Calculated properties

Formula; Space group; Case; Functional; Result; lab value
trigonal ordered Mg0.5Zn0.5S0.875Se0.125; P3m1; -; MACE-MPA-0 (machine-learned potential); "shear modulus (Hill average) 22.43 GPa; Young's modulus (Hill average) 59.81 GPa; elastic constant C11 93.53 GPa; elastic constant C12 46.44 GPa; elastic constant C13 37.87 GPa; elastic constant C33 107.9 GPa"; -
orthorhombic Ag3Pt3NiSn; Amm2; -; SevenNet-l3i5 (machine-learned potential); "shear modulus (Hill average) 36.67 GPa; Young's modulus (Hill average) 102.0 GPa; Poisson's ratio (Hill average) 0.390; longitudinal speed of sound in a polycrystal 3.878 km/s; transverse speed of sound in a polycrystal 1.646 km/s; elastic Debye temperature 216.9 K"; -
In2Ga2BSb5; R3m; -; PET-OMAD-S (machine-learned potential); "shear modulus (Hill average) 21.87 GPa; Young's modulus (Hill average) 57.10 GPa; elastic constant C11 75.59 GPa; elastic constant C12 31.67 GPa; elastic constant C13 31.68 GPa; elastic constant C33 104.1 GPa"; -
orthorhombic Fe2Mn; Cmcm; -; MEAM (force field); "shear modulus (Hill average) 43.49 GPa; Young's modulus (Hill average) 119.1 GPa; Poisson's ratio (Hill average) 0.369; longitudinal speed of sound in a polycrystal 5.227 km/s; transverse speed of sound in a polycrystal 2.378 km/s; elastic Debye temperature 348.7 K"; -
cubic Li3AsSe4; P-43m; -; BEEF-vdW; "shear modulus (Hill average) 14.13 GPa; Young's modulus (Hill average) 36.03 GPa; elastic constant C11 39.20 GPa; elastic constant C12 20.50 GPa; elastic constant C44 18.63 GPa; Poisson's ratio (Hill average) 0.275"; -
monoclinic W2P3; C2/m; -; PET-OMat-S (machine-learned potential); "shear modulus (Hill average) 98.90 GPa; Young's modulus (Hill average) 235.5 GPa; Poisson's ratio (Hill average) 0.190; longitudinal speed of sound in a polycrystal 5.141 km/s; transverse speed of sound in a polycrystal 3.179 km/s; elastic Debye temperature 417.5 K"; -
tetragonal Hf2MnRh; P4/mmm; -; PET-OMat-S (machine-learned potential); "shear modulus (Hill average) 75.17 GPa; Young's modulus (Hill average) 196.9 GPa; elastic constant C11 288.3 GPa; elastic constant C12 114.7 GPa; elastic constant C13 108.7 GPa; elastic constant C33 312.3 GPa"; -
orthorhombic ordered CuGa0.5Al0.5Se2; Aem2; -; PET-OMat-S (machine-learned potential); "shear modulus (Hill average) 25.67 GPa; Young's modulus (Hill average) 67.36 GPa; highest zone-centre vibration of the computed cell 370.9 cm⁻¹; energy relative to the I-42m order 24.94 meV/atom; Poisson's ratio (Hill average) 0.312; longitudinal speed of sound in a polycrystal 4.347 km/s"; -
La2Ni3MnGe4; P-4m2; -; PET-OMat-S (machine-learned potential); "shear modulus (Hill average) 45.75 GPa; Young's modulus (Hill average) 118.5 GPa; elastic constant C11 155.0 GPa; elastic constant C12 50.12 GPa; elastic constant C13 79.47 GPa; elastic constant C33 140.1 GPa"; -
monoclinic Ba2Mg4CoPt; Pm; -; MACE-MPA-0 (machine-learned potential); "shear modulus (Hill average) 22.17 GPa; Young's modulus (Hill average) 54.87 GPa; highest zone-centre vibration of the computed cell 272.3 cm⁻¹; energy relative to the Amm2 order with 67% unlike pairs 2.156 meV/atom; Poisson's ratio (Hill average) 0.237; longitudinal speed of sound in a polycrystal 3.649 km/s"; -
tetragonal CaNi2GeSi; P4/nmm; in the CaPt2GeSi lattice; MACE-MPA-0 (machine-learned potential); "shear modulus (Hill average) 29.31 GPa; Young's modulus (Hill average) 72.81 GPa; elastic constant C11 98.99 GPa; elastic constant C12 10.41 GPa; elastic constant C13 30.56 GPa; elastic constant C33 82.16 GPa"; -
tetragonal Pb4ZnSeTe4; I4/mmm; -; SevenNet-l3i5 (machine-learned potential); "shear modulus (Hill average) 14.50 GPa; Young's modulus (Hill average) 36.40 GPa; elastic constant C11 52.70 GPa; elastic constant C12 30.52 GPa; elastic constant C13 -1.52 GPa; elastic constant C33 64.20 GPa"; -
BaHgAsF; P4/nmm; -; PET-MAD-S 1.6 (machine-learned potential); "shear modulus (Hill average) 19.48 GPa; Young's modulus (Hill average) 50.64 GPa; elastic constant C11 86.67 GPa; elastic constant C12 19.85 GPa; elastic constant C13 31.64 GPa; elastic constant C33 48.99 GPa"; -
trigonal TiMoTaO6; P-31c; -; SevenNet-0 (machine-learned potential); "shear modulus (Hill average) 61.30 GPa; Young's modulus (Hill average) 163.5 GPa; elastic constant C11 290.2 GPa; elastic constant C12 157.0 GPa; elastic constant C13 118.7 GPa; elastic constant C33 175.3 GPa"; -
monoclinic Mn2PdNi6; C2/m; -; SevenNet-0 (machine-learned potential); "shear modulus (Hill average) 48.22 GPa; Young's modulus (Hill average) 131.0 GPa; Poisson's ratio (Hill average) 0.358; longitudinal speed of sound in a polycrystal 4.952 km/s; transverse speed of sound in a polycrystal 2.328 km/s; elastic Debye temperature 342.8 K"; -
InHfZr2N4; P2/m; -; SevenNet-l3i5 (machine-learned potential); "shear modulus (Hill average) 85.38 GPa; Young's modulus (Hill average) 226.3 GPa; Poisson's ratio (Hill average) 0.325; longitudinal speed of sound in a polycrystal 6.114 km/s; transverse speed of sound in a polycrystal 3.112 km/s; elastic Debye temperature 447.1 K"; -
hexagonal BI3; P63/m; under 8 GPa; PET-OMat-S+D3(BJ) (machine-learned potential); "shear modulus (Hill average) 12.53 GPa; Young's modulus (Hill average) 34.53 GPa; elastic constant C11 92.65 GPa; elastic constant C12 35.74 GPa; elastic constant C13 26.45 GPa; elastic constant C33 69.11 GPa"; -
cubic TaAu3; Pm-3m; -; PET-OMat-S (machine-learned potential); "shear modulus (Hill average) 19.07 GPa; Young's modulus (Hill average) 54.84 GPa; elastic constant C11 166.1 GPa; elastic constant C12 136.8 GPa; elastic constant C44 22.76 GPa; Poisson's ratio (Hill average) 0.438"; -
Sr2FeO3H; Immm; -; SevenNet-l3i5 (machine-learned potential); "shear modulus (Hill average) 56.89 GPa; Young's modulus (Hill average) 147.2 GPa; Poisson's ratio (Hill average) 0.293; longitudinal speed of sound in a polycrystal 6.281 km/s; transverse speed of sound in a polycrystal 3.396 km/s; elastic Debye temperature 474.3 K"; -
trigonal CV2; P-3m1; -; GFN1-xTB (tight binding); "shear modulus (Hill average) 64.26 GPa; Young's modulus (Hill average) 165.4 GPa; elastic constant C11 239.4 GPa; elastic constant C12 82.52 GPa; elastic constant C13 75.80 GPa; elastic constant C33 221.8 GPa"; -
rhombohedral BaSnO3; R-3; -; DFT (r2SCAN); "shear modulus (Hill average) 39.99 GPa; Young's modulus (Hill average) 106.4 GPa; elastic constant C11 198.2 GPa; elastic constant C12 106.7 GPa; elastic constant C13 61.44 GPa"; "BaSnO3 (Pm-3m): Young's modulus 244 GPa (powder, ultrasonic pulse-echo); BaSnO3 (cubic, Pm-3m): shear modulus 99.9 GPa (ceramic, 298 K, about 95% dense)"
rhombohedral NiLa2MnO6; R-3; -; DFT (PBEsol); "shear modulus (Hill average) 61.10 GPa; Young's modulus (Hill average) 165.2 GPa; elastic constant C11 263.3 GPa; elastic constant C12 161.3 GPa; elastic constant C13 131.1 GPa; elastic constant C33 297.9 GPa"; -
tetragonal ordered In0.5Ga0.375Al0.125As; P-4m2; -; PET-OMat-S (machine-learned potential); "shear modulus (Hill average) 29.47 GPa; Young's modulus (Hill average) 74.54 GPa; elastic constant C11 98.98 GPa; elastic constant C12 20.43 GPa; elastic constant C13 39.19 GPa; elastic constant C33 80.09 GPa"; -
monoclinic Cs2PbBr4; C2/m; -; PET-MAD-S 1.6 (machine-learned potential); "shear modulus (Hill average) 8.34 GPa; Young's modulus (Hill average) 21.32 GPa; Poisson's ratio (Hill average) 0.278; longitudinal speed of sound in a polycrystal 2.412 km/s; transverse speed of sound in a polycrystal 1.338 km/s; elastic Debye temperature 129.4 K"; -
orthorhombic Mg5Zn; Amm2; -; PET-OMAD-S (machine-learned potential); "shear modulus (Hill average) 17.84 GPa; Young's modulus (Hill average) 46.47 GPa; Poisson's ratio (Hill average) 0.302; longitudinal speed of sound in a polycrystal 5.013 km/s; transverse speed of sound in a polycrystal 2.668 km/s; elastic Debye temperature 323.6 K"; -
Ti3N4; Pnma; -; DFT (PBEsol); "shear modulus (Hill average) 72.12 GPa; Young's modulus (Hill average) 196.4 GPa; Poisson's ratio (Hill average) 0.361; longitudinal speed of sound in a polycrystal 8.275 km/s; transverse speed of sound in a polycrystal 3.855 km/s; elastic Debye temperature 604.8 K"; -
Ba4AsCl5; Immm; -; DFT (PBEsol); "shear modulus (Hill average) 12.71 GPa; Young's modulus (Hill average) 33.04 GPa; Poisson's ratio (Hill average) 0.300; longitudinal speed of sound in a polycrystal 3.422 km/s; transverse speed of sound in a polycrystal 1.829 km/s"; -
Mg2CoCuO6; R3; -; PET-OMat-S (machine-learned potential); "shear modulus (Hill average) 60.39 GPa; Young's modulus (Hill average) 159.9 GPa; elastic constant C11 247.8 GPa; elastic constant C12 127.2 GPa; elastic constant C13 100.9 GPa; elastic constant C33 215.7 GPa"; -
triclinic Cs2BaO2; P-1; -; MACE-MPA-0 (machine-learned potential); "shear modulus (Hill average) 5.34 GPa; Young's modulus (Hill average) 14.00 GPa; Poisson's ratio (Hill average) 0.312; longitudinal speed of sound in a polycrystal 2.095 km/s; transverse speed of sound in a polycrystal 1.095 km/s; elastic Debye temperature 114.3 K"; -
tetragonal Rb2InH5; P4/mmm; -; PET-OMAD-S (machine-learned potential); "shear modulus (Hill average) 10.94 GPa; Young's modulus (Hill average) 26.53 GPa; elastic constant C11 29.50 GPa; elastic constant C12 1.62 GPa; elastic constant C13 8.41 GPa; elastic constant C33 50.42 GPa"; -
monoclinic V5Pd7; C2/m; -; PET-OMat-S (machine-learned potential); "shear modulus (Hill average) 74.08 GPa; Young's modulus (Hill average) 194.5 GPa; Poisson's ratio (Hill average) 0.313; longitudinal speed of sound in a polycrystal 5.315 km/s; transverse speed of sound in a polycrystal 2.774 km/s; elastic Debye temperature 380.1 K"; -
trigonal HgSiS; P3m1; -; r2SCAN+rVV10; "shear modulus (Hill average) 9.81 GPa; Young's modulus (Hill average) 26.21 GPa; elastic constant C11 81.21 GPa; elastic constant C12 18.15 GPa; elastic constant C13 9.34 GPa"; -